MoIr (P4/mmm) was studied in GGA-PBEsol, where its volume equals 14.5 Å³/atom. In experiments on MoIr (Pmma), the volume is 14.64 Å³/atom (diffraction).